DFT results

We ran HSE06+D3 on Sb₃AsS₆ (space group Pmc2₁) and found that its magnetization M is 0.00 μ_B/atom.

When the (101) surface of Nb3Si (space group I-4) is calculated with r²SCAN, the surface formation energy is 2.47 J m⁻².

When Cu₉(PO₄)₈ (space group P-1) is calculated with r2SCAN+U, the mass density is 3.79 g/cc and the formation energy with respect to competing phases is 130 meV atom⁻¹.

We ran HSE06, on the structure from r2SCAN, of the electrons alone, at long wavelengths on ScCrTeO₆ (space group P-31c) and found that its optical anisotropy Δn is 0.158 and its refractive index n is 2.025.

We ran r²SCAN on BaPd4Ga6 (space group P-6m2) and found that its second-largest principal plasma energy ħω_p as a fraction of the largest is 0.61, its flat-surface solar absorptance is 30 %, its visible light transmittance of a film 10 nm thick is 30 %, its plasmonic FOM (−Re ε/Im ε) at 633 nm is 0.88, its R(633 nm) is 71 % and its reflectivity difference ΔR between polarisations at λ = 633 nm is 9 points.

When LaMg2ZnP3 (space group P63/mmc) is calculated with phonons at Γ and the response to a field (r2SCAN), the relative permittivity ε_r (static, AMSET input) is 18.2 and the effective polar optical phonon energy is 29 meV.

When CaTi(BO₃)₂ (space group R-3) is calculated with r²SCAN, the E_f is -3.05 eV atom⁻¹.

We ran r²SCAN on the (110) facet of lithium manganese tin selenide Li₄MnSn₂Se₇ (space group Cc) and found that its surface formation energy is 0.34 J m⁻².

We ran r²SCAN on the (110) facet of YbNi₄Cd intermetallic (space group F-43m) and found that its work function Φ is 4.02 eV.

When Na2Ti3O7-type Li₂Ti₃O₇ is calculated with r²SCAN, the bulk modulus K is 103 GPa.

We ran Boltzmann equation in r2SCAN on the rubidium thallium telluride Rb₂Tl₁₂Te₇ (space group P-3) and found that its r2SCAN BTE mode-averaged phonon linewidth normalized by frequency at 300 K is 8.97 %.

When the sodium gadolinium copper oxide NaGdCu₆O₈ (space group Pm-3) is calculated with r2SCAN+U, the largest atom-resolved magnetic moment is 6.87 Bohr magnetons, the J_s is 0.00 T and the energy advantage of parallel spin alignment over the best alternative arrangement is -63.4 meV per magnetic atom.

We ran Boltzmann equation in r2SCAN on β-PbO₂ (space group P4₂/mnm) (remark: without scattering by electrons) and found that its lattice thermal conductivity anisotropy ratio κ_max/κ_min at 300 K (BTE, r2SCAN) is 1.24, its lowest directional κ_L at 300 K (r2SCAN, phonon BTE) is 11.78 W/(m K) and its orientationally averaged κ_lat at 300 K from r2SCAN is 12.74 W/(m K).

We ran r2SCAN+U+rVV10 on K2TiHF7 (space group P21/m) and found that its modulus of elasticity in shear is 12 GPa and its modulus of elasticity is 31 GPa.

We ran an optimally tuned hybrid with spin-orbit coupling on Sn(OH)Br (space group C2/m) and found that its calculated E_g is 3.47 eV.

When the cadmium gallium oxide CdGa₅O₈ (space group F-43m) is calculated with r²SCAN, the reflectivity difference ΔR between polarisations at λ = 633 nm is 0 points and the a* minus b* in the CIE L*a*b* colour space is 23.9.

When RuAsP (space group P2/m) is calculated with HSE, the calculated smallest direct gap is 1.53 eV and the calculated fundamental gap including spin–orbit effects is 0.69 eV. As measured, RuAsP (phase not stated) has an optical gap of 0.8 eV (298 K, approximate, sintered powder, diffuse reflectance).

When the rubidium potassium silver phosphide RbK₂Ag₃P₂ (space group R-3m) is calculated with r2SCAN+rVV10, the modulus of elasticity in shear is 15 GPa and the modulus of elasticity is 39 GPa.

When lanarkite (Pb₂O(SO₄)) is calculated with r²SCAN, the cell volume per atom is 15.7 Å³ per atom. Experiment gives it a volume of 15.61 Å³/atom (diffraction).

We ran r²SCAN on VCr (space group Pm-3m) and found that its modulus of elasticity in shear is 68 GPa and its modulus of elasticity is 174 GPa.

We ran r²SCAN on the zirconium tungsten nitride Zr₃W₃N (space group Fd-3m) and found that its magnetization M is 0.00 μ_B/atom.

When the gallium selenide Ga₃Se₄ (space group Fd-3m) is calculated with isotropic Eliashberg theory in r2SCAN, the superconducting transition temperature from isotropic Eliashberg theory is 1.6 K.

We ran Boltzmann equation in the hybrid HSE06 on chalcopyrite-type ZnSiP₂ (temperature: 300) and found that its average κ_L at 300 K (HSE06, BTE) is 27.46 W/(m K), its smallest eigenvalue of κ_lat (HSE06, phonon BTE, T = 300 K) is 27.17 W/(m K), its max/min LTC anisotropy at 300 K (DFT-HSE06 + BTE) is 1.03, its mean relative phonon linewidth at 300 K (BTE, HSE06) is 0.62 % and its off-diagonal share of the lattice thermal conductivity at 300 K in an HSE06 BTE calculation is 0.57 %.

We ran r2SCAN+rVV10 on Sb₄O₅Cl₂ (space group P2₁/c) and found that its calculated E_g is 2.91 eV. As measured, it has a band gap of 3.4 eV (powder, UV-vis absorption edge).

We ran Boltzmann equation in r2SCAN on the silver zinc indium sulfide AgZn₂InS₄ (space group I-4) (temperature: 300) and found that its BTE-calculated mean phonon thermal conductivity κ_ph at 300 K using the r²SCAN functional is 3.91 W/(m K), its r2SCAN phonon thermal conductivity κ_ph in the direction of poorest heat conduction at 300 K is 3.29 W/(m K), its lattice thermal conductivity anisotropy ratio κ_max/κ_min at 300 K (BTE, r2SCAN) is 1.28, its r2SCAN BTE mode-averaged phonon linewidth normalized by frequency at 300 K is 1.52 % and its fractional contribution of intermode tunnelling to κ_ph at T = 300 K from the phonon Boltzmann equation in r2SCAN is 2.34 %.

When ZnMoO4 (space group P2/c) (bands: hse06, direction: fastest, kelvin: 300, field: 300, length: 50, mass: 1.0) is calculated with ensemble Monte Carlo (on r2SCAN's valleys corrected by HSE06, with an input set by hand) (remark: with an input chosen by hand), the longitudinal electron mobility (∥ E, Monte Carlo) is 16 cm2/V·s.

We ran HSE on the aluminum oxide Al₂O₃ (space group Pbcn) and found that its E_f is -3.05 eV atom⁻¹. In the lab, Al2O3 (phase not stated) shows a formation enthalpy of -1669.8 kJ/mol (298 K).

We ran r²SCAN on the potassium platinum arsenide K₂PtAs (space group Cmcm) and found that its modulus of elasticity in shear is 14 GPa and its modulus of elasticity is 37 GPa.

We ran HSE on the strontium tin phosphide Sr₅Sn₂P₆ (space group Pbam) and found that its calculated E_g is 1.02 eV.

We ran r²SCAN on the (10-11) facet of zirconium iron germanide ZrFe₆Ge₆ (space group P6/mmm) and found that its work function Φ is 4.60 eV.

When ordered CdGeAs₀.₅P₁.₅ (space group C2) is calculated with r²SCAN, the lattice thermal conductivity along the a axis at 300 K from the Boltzmann transport equation with r2SCAN is 10.41 W/(m K), the lattice thermal conductivity along the b axis at 300 K (BTE, r2SCAN) is 9.84 W/(m K), the κ_ph ∥ c (300 K, BTE, r2SCAN) is 11.07 W/(m K), the phonon MFP at 50% of cumulative κ_L at 300 K from the Boltzmann transport equation with r2SCAN is 310.8 nm, the r2SCAN-BTE orientationally averaged lattice thermal conductivity at 300 K in the isotopically pure limit is 10.76 W/(m K) and the Γ_4ph/Γ_total of heat-carrying phonons at 300 K (r2SCAN, BTE) is 11.0 %.

We ran r²SCAN on the holmium iridium silicide HoIrSi₂ (space group Cmcm) and found that its mass density is 9.72 g/cc, its formation energy with respect to competing phases is 33 meV atom⁻¹ and its DOS at the Fermi level is 0.39 per eV per atom.